## TiNbZn (Cm)
DFT-r2SCAN results
ρ_calc: 6.93 g/cm³
atomisation energy per atom: 4.26 eV/atom
total density of states (TDOS) at E_F: 0.698 per eV per atom

## rhombohedral CuLuO2 (R-3m)
an estimate of Ce³⁺'s light (PBEsol ΔSCF and a learned potential's force constants, scaled to measurement) results
est. Ce(III) 5d-to-4f transition energy in emission: 2.60 eV

## monoclinic AgLi2O2 (C2/m)
DFT-HSE06 results
average volume per atom: 10.4 Å³/atom

## trigonal Cd2H4MgO5 (P-3m1)
r2SCAN+D3 results
calculated E_gap: 1.72 eV

## tetragonal F6Li2Os (P42/mnm)
DFT-r2SCAN results
calculated E_g (direct): 0.89 eV

## monoclinic Li2Mn3Te4 (C2/m)
r2SCAN+rVV10 results
ρ_calc: 4.70 g/cm³
energy relative to competing phases: 25 meV atom⁻¹
atomisation energy per atom: 3.37 eV/atom

## monoclinic BeK2S2 (P21/c)
DFT-HSE06 results
calculated E_g (direct): 4.23 eV

## monoclinic C3TaVW4 (Cm)
DFT-r2SCAN results
net magnetic moment μ: 0.00 μB/atom

## orthorhombic FLuO2Pb (Pnma)
r2SCAN+rVV10 results
average volume per atom: 16.1 Å³/atom

## KAgHgI4 (I-4)
r2SCAN+rVV10 results
average volume per atom: 46.0 Å³/atom

## rhombohedral Ni5O8 (R-3m)
r2SCAN+U results
net magnetic moment μ: 0.00 μB/atom

## hexagonal CdNi4Zr (P63mc)
DFT-r2SCAN results
calculated E_gap: 0.00 eV

## rhombohedral I2TeTh2 (R-3m)
DFT-PBE results
average volume per atom: 36.9 Å³/atom

## orthorhombic Al3Cu2Mn3Ni4 (Immm)
DFT-PBE results
average volume per atom: 12.4 Å³/atom

## hexagonal BeMn3Si2V3 (P-62m)
DFT-r2SCAN results
average volume per atom: 12.6 Å³/atom

## pyrite-type NiS2
DFT-r2SCAN results
K_0: 94 GPa
measured: bulk modulus 109 GPa (vaesite, isothermal, linear P-V fit to 4 GPa, static compression)